Simulation summary

orthorhombic Al2AsPO8 (P222), ε_biax = -0.8% in the (100) plane
functional: SevenNet-0+D3(BJ) (machine-learned potential)
volume per atom: 14.2 Å3/atom

monoclinic CrSe2O6 (P21/c)
functional: PBE
volume per atom: 15.1 Å3/atom

orthorhombic ordered Mo0.25W0.75S2 (Imm2), ε_biax = -0.8% in the (001) plane
functional: PBE+D3(BJ)
volume per atom: 17.1 Å3/atom

orthorhombic CoFe7B4 (Amm2), at p = 2.5 GPa
functional: PBE
volume per atom: 8.9 Å3/atom

InN (F-43m), -2% uniaxial strain along [111]
functional: LDA
volume per atom: 15.1 Å3/atom
lab value: unstrained InN (P63mc): volume = 15.39 Å³/atom (diffraction)

rhombohedral InBNSb (R3m)
functional: PBEsol
volume per atom: 17.1 Å3/atom

gamma-trisilicon tetranitride (Fd-3m)
functional: PBE+D3(BJ)
volume per atom: 8.3 Å3/atom
lab value: Si3N4 (P63/m): volume = 10.39 Å³/atom (150 K, diffraction)

Nb2AsP (Pc), +1% uniaxial strain along [010]
functional: CHGNet 0.3.0+D3(BJ) (machine-learned potential)
volume per atom: 16.4 Å3/atom

rhombohedral ordered CdSe0.5Te0.5 (R3m)
functional: vdW-DF2
volume per atom: 36.4 Å3/atom

rhombohedral NiCoSi4 (R-3m), ε_biax = -1% in the (0001) plane
functional: PBEsol
volume per atom: 12.5 Å3/atom

monoclinic ordered Ge0.3125Si0.6875 (Pm), ε_biax = -1% in the (010) plane
functional: GFN1-xTB (tight binding)
volume per atom: 22.4 Å3/atom

Mn2Tl5Ge5 (Cmcm)
functional: PBE
volume per atom: 24.7 Å3/atom